BiCu2O2(PO4) (Pnma): theory against experiment

### Volume
| source | value | notes |
|---|---|---|
| HSE06 hybrid DFT | 12.03 Å³/atom | calculated |
| r²SCAN+U | 11.94 Å³/atom | calculated |
| r2SCAN meta-GGA | 11.94 Å³/atom | calculated |
| r²SCAN+rVV10 | 11.77 Å³/atom | calculated |
| lab | 11.86 Å³/atom | diffraction |